{"compound": "FeCu2Pt2Pd4", "space_group": "Imm2", "method": "DFT-PBEsol", "a [Å]": 3.823, "b-axis lattice constant [Å]": 8.084, "length of lattice vector c [Å]": 8.007, "crystallographic density Dx [g/cc]": 13.40, "average nearest-neighbor distance [Å]": 2.612}
{"compound": "InGa₃S₄", "space_group": "R3m", "method": "HSE06+D3", "a [Å]": 3.658, "length of lattice vector c [Å]": 48.25, "crystallographic density Dx [g/cc]": 4.029, "average nearest-neighbor distance [Å]": 2.380}
{"compound": "Sr₂Pt₃AuSn₄", "space_group": "P-4m2", "method": "DFT (r2SCAN)", "a [Å]": 4.697, "length of lattice vector c [Å]": 10.71, "crystallographic density Dx [g/cc]": 10.07, "average nearest-neighbor distance [Å]": 2.850}
{"compound": "cubic indium mononitride", "system": "at 15 GPa", "lab value": "InN (cubic, F-43m) at ambient pressure: a = 4.98 Å (300 K), density 6.97 g/cm³ (X-ray)", "method": "DFT (r2SCAN)", "a [Å]": 4.855, "crystallographic density Dx [g/cc]": 7.479, "average nearest-neighbor distance [Å]": 2.102, "shortest In–X distance (X in the first shell) [Å]": 2.102, "longest In–X distance (X = first-shell neighbor) [Å]": 2.102, "volumetric change [%]": -8.433}
{"compound": "Ca₃Ag₂Sn₂P₄", "space_group": "P-3m1", "method": "r2SCAN+rVV10", "a [Å]": 4.189, "length of lattice vector c [Å]": 17.00, "crystallographic density Dx [g/cc]": 4.483, "average nearest-neighbor distance [Å]": 2.709}
{"compound": "As4GeS8", "space_group": "F-43m", "system": "at 4.5 GPa", "method": "hybrid DFT (HSE06)", "a [Å]": 10.25, "crystallographic density Dx [g/cc]": 3.877, "average nearest-neighbor distance [Å]": 2.314, "shortest As–X distance (X in the first shell) [Å]": 2.394, "longest As–X distance (X = first-shell neighbor) [Å]": 2.688, "volumetric change [%]": -8.143}
{"compound": "NaSrSb", "space_group": "P6₃/mmc", "method": "hybrid DFT (HSE06)", "a [Å]": 5.652, "length of lattice vector c [Å]": 6.907, "crystallographic density Dx [g/cc]": 4.038, "average nearest-neighbor distance [Å]": 3.327, "shortest Sb–X distance (X in the first shell) [Å]": 3.263, "longest Sb–X distance (X = first-shell neighbor) [Å]": 3.692}
{"compound": "Rb₄TeSSe₄", "space_group": "Cm", "method": "hybrid DFT (HSE06)", "a [Å]": 11.13, "b-axis lattice constant [Å]": 7.936, "length of lattice vector c [Å]": 8.136, "crystallographic density Dx [g/cc]": 3.778, "average nearest-neighbor distance [Å]": 2.806, "angle β between the conventional lattice vectors a and c [deg]": 91.86}
{"compound": "ScIn₃AlN₅", "space_group": "Imm2", "system": "+2% biaxial strain in the (001) plane", "method": "hybrid DFT (HSE06)", "a [Å]": 3.500, "b-axis lattice constant [Å]": 3.498, "length of lattice vector c [Å]": 23.27, "crystallographic density Dx [g/cc]": 5.670, "average nearest-neighbor distance [Å]": 2.084, "shortest N–X distance (X in the first shell) [Å]": 1.957}
{"compound": "TaIrCuAl₅", "space_group": "P3m1", "method": "DFT (r2SCAN)", "a [Å]": 4.175, "length of lattice vector c [Å]": 8.211, "crystallographic density Dx [g/cc]": 7.658, "average nearest-neighbor distance [Å]": 2.527}
{"compound": "layered perovskite strontium pyroniobate", "space_group": "Cmc2₁", "system": "-0.8% uniaxial strain along [001]", "lab value": "Sr2Nb2O7 (Cmc21): a = 3.933, b = 26.726, c = 5.683 Å (on the paper's own axes); unstrained Sr2Nb2O7 (Cmc21): density 5.206 g/cm³ (from XRD lattice parameters)", "method": "DFT (r2SCAN)", "a [Å]": 3.975, "b-axis lattice constant [Å]": 26.95, "length of lattice vector c [Å]": 5.690, "crystallographic density Dx [g/cc]": 5.154, "average nearest-neighbor distance [Å]": 2.014, "shortest O–X distance (X in the first shell) [Å]": 1.822}
{"compound": "wurtzstannite copper cadmium germanium sulfide", "lab value": "a = 7.702, b = 6.549, c = 6.293 Å (orthorhombic wurtzite-like, diffraction, on the paper's own axes), density 4.6 g/cm³ (orthorhombic, calculated from X-ray cell)", "method": "hybrid DFT (HSE06)", "a [Å]": 7.736, "b-axis lattice constant [Å]": 6.579, "length of lattice vector c [Å]": 6.316, "crystallographic density Dx [g/cc]": 4.549, "average nearest-neighbor distance [Å]": 2.290, "shortest S–X distance (X in the first shell) [Å]": 2.228}
{"compound": "C₆H₈O₅", "space_group": "P2/c", "lab value": "a = 13.487 Å (single crystal, 203 K, single-crystal X-ray diffraction, on the paper's own axes)", "method": "HSE06+D3", "a [Å]": 13.27, "b-axis lattice constant [Å]": 3.643, "length of lattice vector c [Å]": 16.57, "crystallographic density Dx [g/cc]": 1.696, "average nearest-neighbor distance [Å]": 1.086, "angle β between the conventional lattice vectors a and c [deg]": 128.5}
{"compound": "IrCu11", "space_group": "P-62m", "method": "DFT (r2SCAN)", "a [Å]": 4.423, "length of lattice vector c [Å]": 8.369, "crystallographic density Dx [g/cc]": 10.44, "average nearest-neighbor distance [Å]": 2.537, "shortest Ir–X distance (X in the first shell) [Å]": 2.554, "longest Ir–X distance (X = first-shell neighbor) [Å]": 2.588}
{"compound": "YCoIn5", "space_group": "P4/mmm", "lab value": "a = 4.551, c = 7.433 Å", "method": "DFT (r2SCAN)", "a [Å]": 4.550, "length of lattice vector c [Å]": 7.454, "crystallographic density Dx [g/cc]": 7.770, "average nearest-neighbor distance [Å]": 2.840}
{"compound": "Ti₅N₄", "space_group": "I4/m", "method": "DFT-PBEsol", "a [Å]": 6.643, "length of lattice vector c [Å]": 4.215, "crystallographic density Dx [g/cc]": 5.273, "average nearest-neighbor distance [Å]": 2.018}
{"compound": "BaAgAlF6", "space_group": "P312", "system": "at 6 GPa", "method": "DFT (r2SCAN)", "a [Å]": 5.690, "crystallographic density Dx [g/cc]": 4.860, "average nearest-neighbor distance [Å]": 1.939, "shortest F–X distance (X in the first shell) [Å]": 1.795, "longest F–X distance (X = first-shell neighbor) [Å]": 1.795, "volumetric change [%]": -9.327}
{"compound": "MnCo₅Ga₂", "space_group": "I4/mmm", "system": "-1% biaxial strain in the (110) plane", "method": "DFT-PBEsol", "a [Å]": 4.025, "length of lattice vector c [Å]": 11.15, "crystallographic density Dx [g/cc]": 8.990, "average nearest-neighbor distance [Å]": 2.435, "shortest Ga–X distance (X in the first shell) [Å]": 2.472, "longest Ga–X distance (X = first-shell neighbor) [Å]": 2.478}
{"compound": "Hf₂Sn₃Se₁₀", "space_group": "C2/m", "system": "-0.75% biaxial strain in the (001) plane", "method": "r2SCAN+D3(BJ)", "a [Å]": 13.92, "b-axis lattice constant [Å]": 3.758, "length of lattice vector c [Å]": 14.82, "crystallographic density Dx [g/cc]": 6.441, "average nearest-neighbor distance [Å]": 2.675, "shortest Se–X distance (X in the first shell) [Å]": 2.658}
{"compound": "Mn₂Pd₃Al", "space_group": "P4mm", "system": "spins ferromagnetic", "method": "DFT-PBEsol", "a [Å]": 3.195, "length of lattice vector c [Å]": 8.414, "crystallographic density Dx [g/cc]": 8.817, "average nearest-neighbor distance [Å]": 2.583}
{"compound": "PtSiGe", "space_group": "P4/nmm", "method": "DFT (r2SCAN)", "a [Å]": 4.110, "length of lattice vector c [Å]": 6.044, "crystallographic density Dx [g/cc]": 9.620, "average nearest-neighbor distance [Å]": 2.524}
{"compound": "Ta3ReS6Se2", "space_group": "Imm2", "system": "-1.5% biaxial strain in the (010) plane", "method": "r2SCAN+D3(BJ)", "a [Å]": 3.244, "b-axis lattice constant [Å]": 25.19, "length of lattice vector c [Å]": 5.615, "crystallographic density Dx [g/cc]": 7.813, "average nearest-neighbor distance [Å]": 2.440, "shortest Ta–X distance (X in the first shell) [Å]": 2.430}
{"compound": "Ca2IrZnC", "space_group": "P4/mmm", "system": "at 10 GPa", "method": "DFT (r2SCAN)", "a [Å]": 4.850, "length of lattice vector c [Å]": 3.794, "crystallographic density Dx [g/cc]": 6.506, "average nearest-neighbor distance [Å]": 2.345, "shortest Ir–X distance (X in the first shell) [Å]": 1.897, "longest Ir–X distance (X = first-shell neighbor) [Å]": 1.897}
{"compound": "Ba₃Cu₄Sb₄", "space_group": "C2/m", "system": "at 2 GPa", "method": "DFT (r2SCAN)", "a [Å]": 26.63, "b-axis lattice constant [Å]": 4.564, "length of lattice vector c [Å]": 4.752, "crystallographic density Dx [g/cc]": 6.735, "average nearest-neighbor distance [Å]": 2.806, "shortest Sb–X distance (X in the first shell) [Å]": 2.552}
{"compound": "stannite Cu2ZnSiTe4", "space_group": "I-42m", "lab value": "a = 5.961, c = 11.789 Å (tetragonal), density 5.77 g/cm³ (stannite, 300 K, X-ray)", "method": "hybrid DFT (HSE06)", "a [Å]": 5.985, "length of lattice vector c [Å]": 11.96, "crystallographic density Dx [g/cc]": 5.668, "average nearest-neighbor distance [Å]": 2.566, "shortest Te–X distance (X in the first shell) [Å]": 2.540, "longest Te–X distance (X = first-shell neighbor) [Å]": 2.684}
{"compound": "Zr₂ScFe₂Cu", "space_group": "I4mm", "system": "+2.4% biaxial strain in the (110) plane", "method": "DFT (r2SCAN)", "a [Å]": 4.458, "length of lattice vector c [Å]": 20.06, "crystallographic density Dx [g/cc]": 6.715, "average nearest-neighbor distance [Å]": 2.733, "shortest Sc–X distance (X in the first shell) [Å]": 2.743, "longest Sc–X distance (X = first-shell neighbor) [Å]": 3.615}
{"compound": "SiC₂N₄", "space_group": "Pn-3m", "system": "+2.4% biaxial strain in the (111) plane", "method": "hybrid DFT (HSE06)", "a [Å]": 6.596, "crystallographic density Dx [g/cc]": 1.259, "average nearest-neighbor distance [Å]": 1.269, "shortest C–X distance (X in the first shell) [Å]": 1.200, "longest C–X distance (X = first-shell neighbor) [Å]": 1.201, "εzz (z normal to the (111) plane) [%]": -6.885}
{"compound": "Nb₅Ni₂", "space_group": "I4/mmm", "system": "at 8 GPa", "method": "DFT (r2SCAN)", "a [Å]": 3.183, "length of lattice vector c [Å]": 21.16, "crystallographic density Dx [g/cc]": 9.017, "average nearest-neighbor distance [Å]": 2.664, "shortest Ni–X distance (X in the first shell) [Å]": 2.574, "longest Ni–X distance (X = first-shell neighbor) [Å]": 2.600}
{"compound": "SrYCuS₂Se", "space_group": "Cmcm", "method": "DFT (r2SCAN)", "a [Å]": 3.975, "b-axis lattice constant [Å]": 13.29, "length of lattice vector c [Å]": 10.51, "crystallographic density Dx [g/cc]": 4.583, "average nearest-neighbor distance [Å]": 2.540}
{"compound": "MnRhCl₆", "space_group": "C2", "system": "spins parallel", "method": "rev-vdW-DF2", "a [Å]": 6.065, "b-axis lattice constant [Å]": 10.22, "length of lattice vector c [Å]": 6.084, "crystallographic density Dx [g/cc]": 3.471, "average nearest-neighbor distance [Å]": 2.322}
{"compound": "C₆H₆N₂O₂Te", "space_group": "P-1", "method": "r2SCAN+D3(BJ)", "a [Å]": 4.894, "b-axis lattice constant [Å]": 6.180, "length of lattice vector c [Å]": 13.06, "crystallographic density Dx [g/cc]": 2.274, "average nearest-neighbor distance [Å]": 1.184, "shortest O–X distance (X in the first shell) [Å]": 0.991}
{"compound": "LaPdCuZn", "space_group": "R3m", "method": "DFT (r2SCAN)", "a [Å]": 4.359, "length of lattice vector c [Å]": 14.62, "crystallographic density Dx [g/cc]": 7.752, "average nearest-neighbor distance [Å]": 2.667, "shortest Pd–X distance (X in the first shell) [Å]": 2.586, "longest Pd–X distance (X = first-shell neighbor) [Å]": 3.134}